DFT results

| formula | symmetry | system | method | remark | maximum zone-center phonon frequency (no LO-TO splitting) [1/cm] | observed |
|---|---|---|---|---|---|---|
| CdSiBi2 | I-42d, No. 122 | ε_[100] = +2%, uniaxial | LDA | without LO-TO splitting | 302 | - |
| CuAlS2 (copper aluminum disulfide) | P6_3/mmc, No. 194 | - | LDA | without LO-TO splitting | 508 | CuAlS2 (I-42d): highest zone-centre phonon 446 cm⁻¹ (single crystal, 300 K, Raman scattering) |
| Co4N (tetracobalt nitride) | Pm-3m, No. 221 | (111) in-plane biaxial strain of -1.5% | PBEsol | without LO-TO splitting | 673 | - |
| Mg2Sn2P3As | C2, No. 5 | (001) in-plane biaxial strain of +1.5% | PET-MAD-S 1.6 (machine-learned potential) | without LO-TO splitting | 342 | - |
| Tl2SCl4IBr | I4mm | - | HSE06 | without LO-TO splitting | 335 | - |
| alpha-TiCr2 | - | [001], [110] shear strain component = +2.25% | HSE06 | without LO-TO splitting | 409 | - |
| Ba2LaBiO6 | C2/m | - | PET-OMAD-S+D3(BJ) (machine-learned potential) | without LO-TO splitting | 618 | - |
| ZrAl2 (zirconium dialuminide) | P6/mmm, No. 191 | ε_[1-100] = -3%, uniaxial | PET-MAD-S 1.6 (machine-learned potential) | without LO-TO splitting | 434 | - |